| crystal | space group | case | measured | theory | theoretical bandgap energy [eV] |
|---|---|---|---|---|---|
| triclinic Li₂AgAuSb₄ | P1 | - | - | HSE06 hybrid DFT | 0.00 |
| monoclinic C₁₀H₆Tl₂F₄N₄ | C2/m | at a pressure of 2 GPa | - | N12 | 1.54 |
| orthorhombic C₈H₆Br₂N₂ | Pca2₁ | - | - | DD-r2SCANH | 5.22 |
| orthorhombic Sr₃SiO | Imma | +0.5% (100) biaxial strain | unstrained Sr3SiO (Pnma): band gap = 0.84 eV (powder, diffuse reflectance) | HSE06 hybrid DFT | 0.62 |
| KNiO6I | P312 | - | - | LC-ωPBE | 8.53 |
| ilmenite ZnSnO₃ | - | - | optical gap = 3.7 eV (at an unstated temperature, by optical absorption) | TPSS | 1.63 |
| tetragonal Nb₃Si₂ | P4/mbm | -3% (110) biaxial strain | - | HSE06 hybrid DFT | 0.00 |
| cubic Sc₃In | - | - | - | WC+SOC | 0.00 |
| tetragonal HfRu₆Sn | P4/mmm | - | - | mBEEF | 0.00 |
| Mg2Y3Tl | P-3m1 | - | - | WC | 0.00 |
| trigonal Ni₈AuCuSn₂ | P3m1 | - | - | HSE06 hybrid DFT | 0.00 |
| K5PtAuO2 | P4/mmm | - | - | HSE06 hybrid DFT | 0.75 |
| tetragonal Pt₄Zn₃Al | I4/mmm | - | - | HSE06 hybrid DFT | 0.00 |
| cubic V₁₂Cr₂SiGe | Fm3̄ | - | - | GGA-PBEsol | 0.00 |
| Sc5SiS4 | I4/m | - | - | HSE06 hybrid DFT | 0.00 |
| cubic Ti₃InN | Pm3̄m | -1.6% uniaxial strain parallel to [001] | - | HSE06 hybrid DFT | 0.00 |